DFT results

DFT-PBEsol predicts that NiZn (Pm-3m) (at the lattice parameters of NiNb) has a density of states within about 0.2 eV of the Fermi level of 0.689 states/eV per atom, a mean Fermi velocity of 4.314 10⁵ m/s and a largest spin moment on one atom of 0.000 μB.
PET-OMAD-S (machine-learned potential) predicts that Tl2CaPbBr6 (Fm-3m) has a formation energy of -1.20 eV per atom.
M06-2X gives In2AlGa3Se6 (P1) (Cm order) a theoretical band gap of 3.92 eV.
r2SCAN+D3(BJ) predicts that HfZrMoSe6 (R3) has a reflectance at 589 nm of 41.40 %, a refractive index at 193 nm of 1.766 and an extinction coefficient at 193 nm of 1.948.
DFT-HSE06 predicts that BeCd3Te4 (P-4m2) has a theoretical smallest direct gap of 1.858 eV.
PET-OMAD-S (machine-learned potential) predicts that In4P3Bi (I-42m) has a formation energy of -0.10 eV per atom.
SevenNet-0 (machine-learned potential) predicts that Sr2CuO3 (Immm) has a volume of 14.9 Å³ per atom. As measured, it has a volume of 14.54 Å³/atom (diffraction).
DFT (LDA) predicts that WCu7 (Fm-3m) (on the lattice of WRh7) (remark: doubtful) has a density of states within about 0.2 eV of the Fermi level of 1.168 states/eV per atom and a largest spin moment on one atom of 0.002 μB.
DFT-PBEsol predicts that Sr3V2O8 (strontium orthovanadate) (R-3m) (+1.5% [1-100] uniaxial strain) has an energy relative to the unstrained cell of 0.803 meV/atom and a uniaxial stress, positive in tension of 1.318 GPa.
DFT-HSE06 gives AgCu2In5 (Cm) (under biaxial strain of -2.4% in the (001) plane) (remark: doubtful) an energy relative to the unstrained cell of 6.566 meV/atom.
DFT-PBEsol gives Rh2CoGe (I4/mmm) a bulk modulus of 236 GPa.
PET-OMat-S (machine-learned potential) predicts that La3Fe2Co6Ni (R-3m) has a shear modulus (Hill average) of 20.87 GPa, a Young's modulus (Hill average) of 57.91 GPa, an elastic constant C11 of 111.7 GPa, an elastic constant C12 of 82.76 GPa, an elastic constant C13 of 63.10 GPa and an elastic constant C33 of 131.1 GPa.
PBEsol+SOC predicts that Mn2Ti3AlS8 (R-3m) has a magnetic moment of 0.53 μB per atom.
DFT (LDA) gives CdLa5S8 (I-4) (remark: doubtful: it includes the strain energy of another functional's geometry) a formation energy of -2.06 eV per atom.
SevenNet-l3i5 (machine-learned potential) gives Sr4Al2C (I4_1/amd) a shear modulus (Hill average) of 21.11 GPa, a Young's modulus (Hill average) of 52.35 GPa, an elastic constant C11 of 61.02 GPa, an elastic constant C12 of 16.98 GPa, an elastic constant C13 of 23.00 GPa and an elastic constant C33 of 54.02 GPa.
PET-OMat-S (machine-learned potential) predicts that Fe8RuNi (P3m1) (remark: without LO-TO splitting) has a highest zone-center phonon of 293 cm⁻¹.
DFT-r2SCAN gives Sr2Ag2TiSe5 (C2/m) a volume of 24.4 Å³ per atom.
DFT-HSE06 predicts that Co2PtNi4 (Imm2) has a theoretical band gap of 0.00 eV.
PET-OMat-S (machine-learned potential) gives V3Ta5 (P4/mmm) a lowest optical phonon at the zone centre (negative if imaginary) of 29.83 cm⁻¹.
MACE-MPA-0 (machine-learned potential) gives Cu5PS4Cl2 (Amm2) a volume of 17.3 Å³ per atom.
DFT (LDA) predicts that C10H6S2 (P-1) (at 1.5 gigapascals) has an electron effective mass of 1.34 electron masses.
GW (G0W0@PBE) predicts that Br (bromine) (I4/mmm) has a theoretical band gap of 0.00 eV.
PET-OMat-S (machine-learned potential) gives Hf3IrAu2Al3 (P-62m) (remark: without LO-TO splitting) a highest zone-center phonon of 352 cm⁻¹.
DFT-r2SCAN gives K2TeBr6 (I4/m) a theoretical band gap of 2.39 eV. In experiments on K2TeBr6 (P21/c), the optical gap is 2.17 eV (optical).